DFT results

formula	space group	case	theory	volume [Å³/atom]	measured
zinc-blende mercuric selenide	F-43m	under 2 GPa pressure	DFT (r2SCAN)	28.6	HgSe (F-43m) at ambient pressure: volume 28.15 Å³/atom (diffraction)
tetragonal GeSi3	P-4m2	-	DFT (r2SCAN)	20.7	-
hexagonal niobium monoarsenide	P6_3/mmc	-	BLYP	19.1	NbAs (I41md): volume 17.39 Å³/atom (diffraction)
cubic niobium(IV) carbide	-	under 2.5 GPa pressure	DFT (PBEsol)	10.9	NbC (Fm-3m) at ambient pressure: volume 11.16 Å³/atom (diffraction)